Calculated properties

When a sheet of Ga3SbTe6 is calculated with PBE0@PBE, the ionisation energy is 5.44 eV.
We ran r²SCAN on orthorhombic GeZrO4(010) surface [Cmmm] (slab thickness = 13.4 Å) and found that its ionisation energy is 7.67 eV.
When arsenic replacing sulfur (As_S) in a sheet of ordered AlTe0.5Se0.25S0.25 (1 out of 4) is calculated with DFT-LDA (remark: doubtful), the ionisation energy is 5.32 eV.
When a sheet of hexagonal boron monophosphide [P63/mmc] (1L nanosheet) is calculated with DFT-LDA, the ionisation energy is 5.28 eV.
When tetragonal zirconium(IV) oxide(100) surface (slab thickness = 3.6 Å) is calculated with GGA-PBE, the ionisation energy is 6.25 eV.
We ran GGA-PBEsol on the (100) surface of KLaTiO4 [P4/nmm] (7.6 Å film) and found that its ionisation energy is 4.62 eV.
We ran HSE on rhombohedral ordered Hg0.5Zn0.5Te(11-20) surface [R3m] (slab thickness = 8.9 Å) and found that its ionisation energy is 5.52 eV.
When a sheet of monoclinic GeSSe [P2/m] (N = 4 layers) is calculated with r²SCAN, the ionisation energy is 5.92 eV.
We ran GGA-PBE on trigonal Zn2CaAs2(11-20) surface [P-3m1] (slab thickness = 4.2 Å) and found that its ionisation energy is 4.65 eV.
We ran r2SCAN+D3(BJ) on a sheet of Ga2TeSe [P63mc] (1 layer) (remark: doubtful) and found that its ionisation energy is 5.34 eV.
We ran HSE06@PBE on a sheet of rhombohedral Zr2HfSe6 [R-3] (1L nanosheet) and found that its ionisation energy is 6.05 eV.
When the (11-20) surface of InGaZnO4 [R3m] (4.9 Å film) is calculated with GGA-PBE, the ionisation energy is 5.62 eV.
We ran GGA-PBEsol on the (110) surface of MgZnO2 [P4/mmm] (4.2 Å film) and found that its ionisation energy is 4.63 eV.
We ran HSE06@PBE on a sheet of monoclinic BiSnSbTe4 [P21/m] (1L nanosheet) and found that its ionisation energy is 5.00 eV.
We ran PBE+D3(BJ) on monoclinic Ag3KSe2(110) surface [C2/m] (slab thickness = 12.7 Å) and found that its ionisation energy is 4.79 eV.
When wurtzite zinc monoxide(10-10) surface [P63mc] (slab thickness = 5.6 Å) is calculated with PBE+D3, the ionisation energy is 6.03 eV. Experimentally, the (10-10) surface of ZnO (P63mc) has an ionisation energy of 7.82 eV ((10-10) face).